HgK2Se4Sn (space group I-42m); PET-MAD-S 1.6 (machine-learned potential) (remark: without LO-TO splitting); highest Γ-point phonon frequency: 232 cm⁻¹
CsPbI3 (caesium lead iodide) (space group I4/mcm); HSE06 hybrid DFT; V/N: 49.8 Å^3/atom; vs experiment: CsPbI3 (Pnma): volume = 44.39 Å³/atom (293 K, diffraction)
Na2Mg2SbAs (space group P4mm), 1 + 1 superlattice; DFT (PBEsol); isotropic aggregate VS: 2.379 km/s; Debye temperature ΘD from the average sound velocity: 269.6 K
ordered Mg0.6Cd0.4O (space group I4/mmm); r2SCAN meta-GGA (remark: without LO-TO splitting); highest Γ-point phonon frequency: 635 cm⁻¹
ScGaN2 (space group R-3m); DFT (PBEsol); C13: 98.18 GPa; C33: 449.2 GPa; C44: 112.7 GPa; Poisson's ratio from the Hill-averaged bulk and shear moduli: 0.250; longitudinal sound velocity vl (polycrystalline): 8.260 km/s; isotropic aggregate VS: 4.771 km/s
Cd3Mn3Se4Te2 (space group P3m1), on the lattice of Mg3Mn3Se4Te2; DFT (PBEsol); magnetic moment per atom: 1.23 Bohr magnetons per atom
BeSb4Si2Zn (space group I-4); HSE06 hybrid DFT; calculated bandgap energy: 1.09 eV
Ir2RuW (space group P4/mmm); HSE06 hybrid DFT (remark: doubtful: it includes the strain energy of another functional's geometry); ΔHf: -0.35 eV/atom
zinc blende beryllium sulphide; DFT (PBEsol); V/N: 14.2 Å^3/atom
ordered Sc0.5In0.25Ga0.25N (space group Cmmm), (100) plane strained biaxially by +1.2%; HSE06 hybrid DFT; calculated Eg^dir: 1.470 eV
NiAs-type aluminium arsenide (space group P63/mmc), (0001)-plane biaxial strain: +2.4%, cell clamped out of plane; HSE06 hybrid DFT; frequency of the lowest Γ-point optical mode (negative values denote imaginary frequencies): 129.4 cm⁻¹
CdSb2 (space group P-3m1); PET-MAD-S 1.6 (machine-learned potential); C44: 21.99 GPa; Poisson's ratio from the Hill-averaged bulk and shear moduli: 0.303; longitudinal sound velocity vl (polycrystalline): 3.114 km/s; isotropic aggregate VS: 1.657 km/s; Debye temperature ΘD from the average sound velocity: 181.4 K
Pb2Cd2S3Se (space group R-3m); DD-RSH-CAM+SOC; calculated bandgap energy: 0.79 eV
RbCdP (space group P63/mmc); DFT-LDA; frequency of the lowest Γ-point optical mode (negative values denote imaginary frequencies): 47.76 cm⁻¹
La3SnC (space group I4mm); DFT (PBEsol); phonon-limited in-plane resistivity ρab at 300 K: 110.0 μΩ cm; c-axis resistivity due to electron-phonon scattering at 300 K: 142.8 μΩ cm; electron-phonon coupling parameter: 0.901; electron MFP at 300 K: 1.908 nm
CsF6LiSn (space group P312), keeping the CsLiTiF6 lattice; MS2; calculated Eg^dir: 6.338 eV
AsC2Hf4Sb (space group P-6m2); r²SCAN-L; ΔHf: -0.94 eV/atom
CaLaRh2 (space group Fm-3m); r2SCAN meta-GGA; electron-phonon coupling parameter: 0.264; electron MFP at 300 K: 10.39 nm
Cu3Ti (space group Fm-3m); DFT (PBEsol) (remark: without LO-TO splitting); highest Γ-point phonon frequency: 274 cm⁻¹
Po2Rb3SeTaTe (space group Cm); r²SCAN+D3(BJ)-ATM; electron effective mass m*: 0.96 mₑ
AgFRaS (space group P4/nmm); DFT (PBEsol); C13: 46.48 GPa; C33: 74.91 GPa; C44: 32.54 GPa; Poisson's ratio from the Hill-averaged bulk and shear moduli: 0.308; longitudinal sound velocity vl (polycrystalline): 3.528 km/s; isotropic aggregate VS: 1.858 km/s
Hf3TaN4 (space group Pmm2), +2.25% uniaxial strain along [100]; r²SCAN+D3(BJ)-ATM; calculated bandgap energy: 0.00 eV
Al4AsS3 (space group I4/mmm), +2.4% uniaxial strain along [001]; HSE06 hybrid DFT; density of states N(E) averaged over approximately EF ± 0.2 eV: 0.290 states/eV per atom; ΔE vs. the undeformed cell: 3.626 meV per atom; applied uniaxial stress (σ > 0 for tension): 2.421 GPa
Ag2AuS4TiTl (space group P-42m); MACE-MPA-0 (machine-learned potential); frequency of the lowest Γ-point optical mode (negative values denote imaginary frequencies): 18.92 cm⁻¹
TaW5 (space group P-3m1); HSE06 hybrid DFT; calculated bandgap energy: 0.00 eV
LuO2 (space group C2/m); r2SCAN meta-GGA; calculated Eg^dir: 4.192 eV
S3Se3TiZr2 (space group R3); DFT-LDA; V/N: 21.1 Å^3/atom
AsBaHHg (space group P4/nmm), (001) plane strained biaxially by -1.5%; MGGAC; density of states N(E) averaged over approximately EF ± 0.2 eV: 0.039 states/eV per atom
ScVB4 (space group Immm); r2SCAN meta-GGA; crystallographic density Dx: 4.393 g cm⁻³; average nearest-neighbor distance: 1.957 angstrom; cell length a: 3.045 angstrom; unit cell dimension b: 5.267 angstrom; unit-cell edge length c: 6.559 angstrom; average of the 12 shortest interatomic distances from the V site: 2.401 angstrom
La2NNiPt (space group P4/mmm); PET-OMat-S (machine-learned potential); frequency of the lowest Γ-point optical mode (negative values denote imaginary frequencies): 35.58 cm⁻¹
double perovskite Ba2O6SbSc, (001) plane strained biaxially by +1.5%; N12; V/N: 13.9 Å^3/atom
AgGaMg2Te4 (space group I-42m); r²SCAN+SOC; V/N: 32.3 Å^3/atom